Calculated properties

Formula	Symmetry	Case	experiment	Theory	Result
AlAs₄GaIn₂	Pmm2, No. 25	-	-	LDA	volume 24.7 Å³/atom
CdHgS₂Se₂Zn₂	P3m1, No. 156	(3+3) SL	-	SCAN	mh* (harmonic average over directions) 0.342 mₑ
Ag₅CuInSn	Pmm2, No. 25	(1+1) SL	-	PET-MAD-S 1.6 (machine-learned potential)	volume 17.8 Å³/atom
BiInSeTe₂	-	2D sheet, 180°-twisted bilayer, Te-on-In stacking	-	PET-OMAD-S+D3(BJ) (machine-learned potential)	adhesion energy between the two layers 0.691 J m⁻²
AlGaIn₂N₄	I-4, No. 82	(3+3) SL	-	HSE06@PBE	calculated band gap Eg 1.79 eV
Nb₃Sb₂Ta₃	R-3, No. 148	(2+2) SL	-	PET-OMat-S (machine-learned potential)	G_VRH 67.85 GPa; VRH Young's modulus 179.0 GPa
CuInNiSb	P2₁, No. 4	(2+2) SL	-	PBE	mean interatomic distance between nickel and its 9 nearest neighbouring atoms 2.683 angstrom
4H-Au	-	-	Au (Fm-3m): volume 16.88 Å³/atom (293 K, diffraction)	PBE	volume 18.2 Å³/atom